DFT results

Crystal & Symmetry & Method & Result & lab value \\
\hline
cubic GaAuLi & F$\bar{4}$3m & r²SCAN & formation energy per atom -0.36 eV per atom & - \\
triclinic WTiNa$_{2}$O$_{6}$ & P$\bar{1}$ & HSE & low-frequency dielectric constant 14.6 & - \\
monoclinic NbCl$_{5}$ & C2/m & r2SCAN+rVV10 & net spin moment 0.00 Bohr magnetons per atom & - \\
orthorhombic InTeI & Pmn2$_{1}$ & r2SCAN+rVV10 & m$_{h}$* along the heaviest direction 3.61 m₀; splitting between the top two valence bands at the VBM 0.08 eV; minimum energy separation to the next conduction band for states near the CBM 0.39 eV; closest approach in energy of the top valence band to the next lower band around the VBM 0.00 eV; mean conduction-band effective mass parallel to the layers 0.25 m₀ & - \\
hexagonal ScCsCl$_{3}$ & P6$_{3}$/mmc & PBEsol, harmonic & softest optical mode frequency at q = 0 in GGA-PBEsol (negative if unstable) 41 1/cm; PBEsol wavenumber of the highest mode at q = 0 with no LO-TO correction 307 1/cm; lowest phonon frequency at cell-doubling q-points (PBEsol, negative if imaginary) 29 1/cm; largest imaginary phonon frequency from PBEsol (shown as negative, 0 if none) 0 1/cm; upper edge of the PBEsol phonon spectrum 319 1/cm; PBEsol mean phonon frequency ⟨ω⟩ 143 1/cm & - \\
hexagonal POBr$_{9}$ & P6$_{3}$ & r2SCAN+D4 with independent particles and HSE06's gap & polarization-dependent absorption edge shift 0.25 eV & - \\
YPtIn & P-62m & r²SCAN & rms Fermi velocity 3.78 10⁵ m/s & - \\
tetragonal HgCs$_{2}$I$_{2}$F$_{2}$ & I4/mmm & r2SCAN+rVV10 & ρ 5.71 g/cc; E$_{coh}$ per atom 2.83 eV per atom & - \\
Ge2SiH & P1 & HSE & theoretical minimum direct band gap 1.11 eV & - \\
rhombohedral RbSiH$_{3}$ & R3m & r2SCAN+rVV10 & net spin moment 0.00 Bohr magnetons per atom & - \\
tetragonal PdSrH$_{2}$ & P4/mmm & r²SCAN & net spin moment 0.00 Bohr magnetons per atom & - \\
hexagonal MoAsTe & P6$_{3}$/mmc & HSE & theoretical VBM–CBM gap 1.01 eV & - \\
orthorhombic ThMgS$_{3}$ & Cmcm & GGA-PBEsol & atomic volume 20.8 Å³ per atom & - \\
B2 PtTi & Pm$\bar{3}$m & r²SCAN & atomic volume 15.8 Å³ per atom & volume 16.26 Å³/atom (diffraction) \\
rhombohedral YCl$_{3}$ & R$\bar{3}$c & r2SCAN+rVV10 & net spin moment 0.00 Bohr magnetons per atom & - \\
hexagonal SnNaP & P6$_{3}$mc & r2SCAN+rVV10 & low-frequency dielectric constant 13.9 & - \\